Computed values

Compound	Space group	System	Theory	Remark	Result	expt.
alpha-quartz SiO2	P3221	+3% uniaxial strain along [1-100]	DFT (PBEsol)	-	static relative permittivity 4.6	unstrained SiO2 (quartz, P3121): static permittivity = 4.68 (single crystal)
cuprous aluminate (CuAlO2)	P3m1	-	DFT (PBE)	-	mean Fermi speed 1.135 10⁵ m/s	-
diamond cubic silicon	Fd-3m	-	DFT (PBE)	-	shear modulus (VRH average) 62.12 GPa; Young's modulus (Voigt–Reuss–Hill average) 151.1 GPa; C11 152.6 GPa; C12 56.69 GPa; C44 73.89 GPa	shear modulus = 65 GPa, Young's modulus = 169 GPa (single crystal, bulk crystal), C11 = 165.7 GPa (single crystal, 293 K, ultrasonic), C12 = 65.2 GPa (single crystal, 300 K), C44 = 79.51 GPa (298 K)
CaMg9Co2	P6/mmm	+1.6% uniaxial strain along [1-100]	DFT (PBEsol)	-	density of states N(E) averaged over approximately E_F ± 0.4 eV 0.723 states/eV per atom; energy relative to the unstrained structure 0.679 meV/atom; uniaxial stress (tension positive) 0.555 GPa	-
half-Heusler YNiBi	-	-1.5% biaxial strain in the (001) plane	revPBE	-	computed direct band gap 0.672 eV	-
Sn3Zn3As4	P-42m	at 0.5 GPa	DFT (PBE)	doubtful	density of states N(E) averaged over approximately E_F ± 0.2 eV 0.248 states/eV per atom	-
tetragonal BTO	-	-	GW (G0W0@PBE)	-	computed bandgap 3.28 eV	band gap = 3.2 eV (tetragonal, approximate)
ordered Mg0.75Cd0.25Te	P-43m	+1.12% shear strain between [001] and [110]	PET-OMat-S (machine-learned potential)	-	energy relative to the unstrained structure 0.211 meV/atom; tangential stress 0.175 GPa	-
BaTiTe3	P63/mmc	-1% biaxial strain in the (0001) plane	DFT (PBE)	-	mean atomic volume 31.9 A^3/atom	-
cubic gallium arsenide	-	-	DFT (PBE)	-	K_0 59 GPa	bulk modulus = 75.5 GPa
Ca3HfZr2O9	Cmmm	-	SevenNet-l3i5 (machine-learned potential)	-	mean atomic volume 14.2 A^3/atom	-
Fe5Mn4Pt	P4/mmm	-	PET-OMat-S (machine-learned potential)	-	lowest optical-branch frequency at the BZ center (negative for an imaginary mode) 64.46 cm-1	-
wurtzite beryllium oxide	-	+1% biaxial strain in the (0001) plane	MACE-MPA-0 (machine-learned potential)	-	mean atomic volume 7.2 A^3/atom	unstrained BeO (P63mc): volume = 6.90 Å³/atom (diffraction)
Ruddlesden–Popper Ba3Sn2O7	-	-	DFT (PBEsol)	doubtful	directionally averaged hole effective mass (harmonic mean) 2.092 m_0	-
zirconium trichloride (ZrCl3)	P63/mcm	-3.6% biaxial strain in the (10-10) plane	DFT-LDA	-	energy relative to the unstrained structure 15.89 meV/atom; mean in-plane stress (negative in compression) -3.384 GPa	-
bismuth telluride (Bi2Te3)	R-3m	+1.6% biaxial strain in the (0001) plane	PBE+D3(BJ)	-	mean atomic volume 34.2 A^3/atom	unstrained Bi2Te3 (R-3m): volume = 33.95 Å³/atom (diffraction)
NiCu4	C2/m	-	PET-OMAD-S (machine-learned potential)	-	mean atomic volume 11.1 A^3/atom	-
CdZnO2	I41/amd	-	MACE-MPA-0 (machine-learned potential)	-	E_f -1.26 eV atom⁻¹	-
Ti3Ta2Co4Cu	P4mm	-	MACE-MPA-0 (machine-learned potential)	doubtful: it relaxed to a cell whose proportions differ from the given one's by over 8%	C44 64.34 GPa; Hill-averaged Poisson ratio 0.382; longitudinal sound velocity v_l (polycrystalline) 4.861 km s⁻¹; S-wave velocity of the polycrystalline material 2.127 km s⁻¹; Θ_D (elastic) 298.2 K	-
CoAg	Pm-3m	-	DFT (PBE)	-	E_f 0.55 eV atom⁻¹	-
fluorite hafnium dihydride	-	-	PET-OMat-S (machine-learned potential)	-	lowest optical-branch frequency at the BZ center (negative for an imaginary mode) 1002 cm-1	-
Ti2MnFe	P4/mmm	-	PET-OMat-S (machine-learned potential)	-	E_f -0.37 eV atom⁻¹	-
In2GaP2As	P3m1	-	rSCAN	doubtful: it includes the strain energy of another functional's geometry	E_f -0.38 eV atom⁻¹	-
La4PdNiO8	C2/m	at 3 GPa	HSE06 hybrid DFT	not the ground state	maximum atom-resolved spin moment 1.654 μ_B	-